Calculated properties

crystal, symmetry, system, method, average volume per atom [Å³/atom], experiment
tetragonal SrZn₂MoN₄, #129, -, r²SCAN, 13.8, -
hexagonal Ti₂Ni₃As₄, #186, -, r²SCAN+rVV10, 15.2, -
orthorhombic WMn₂B₂C, #65, -, r²SCAN, 9.1, -
orthorhombic La₂CoO₄, #64, -, r²SCAN+U, 13.9, volume = 13.50 Å³/atom (diffraction)
orthorhombic CaRhAl, #63, -, r²SCAN, 20.0, -
Ni2WO6, P312, -, r²SCAN+U, 10.2, -
BaCO3, Pmmn, -, r²SCAN, 13.3, BaCO3 (Pnma): volume = 15.22 Å³/atom (diffraction)
cubic Sc₂RuCd, #225, -, r²SCAN+rVV10, 18.4, -
monoclinic NiAlTaO₄(O₂), #4, -, r²SCAN+U, 9.9, -
monoclinic AuSbP₅, #11, spin polarization neglected, r²SCAN+rVV10, 21.1, -
tetragonal LaYTiO₅, #123, -, r²SCAN, 16.3, -
monoclinic ScIn₅S₄, #6, -, r²SCAN+rVV10, 25.3, -
monoclinic Mn₂CuAl₃, #12, -, r²SCAN, 13.6, -
tetragonal ZnNbN, #99, -, r²SCAN, 13.1, -
triclinic SnMoO₃, #2, -, r²SCAN+rVV10, 15.2, -
trigonal CoSbF₆, #147, -, r²SCAN+U+rVV10, 14.1, -
LaPO4, Pnma, no spin, r²SCAN+rVV10, 13.7, LaPO4 (P21/c): volume = 12.66 Å³/atom (diffraction)
trigonal In₁₃P₁₁S₃, #143, -, r²SCAN, 26.2, -
trigonal NiSi₉, #164, -, r²SCAN, 17.7, -
monoclinic CaHf₂O₅, #14, -, r²SCAN, 11.1, -
tetragonal ordered Hg₀.₄Cd₀.₆Se, #119, -, r²SCAN+rVV10, 28.6, -
triclinic Mg₃WP₄, #2, -, r²SCAN+rVV10, 19.1, -
monoclinic Sr₃FeN₃, #14, -, r²SCAN, 18.1, -
tetragonal Nb₄B, #125, -, r²SCAN, 16.3, -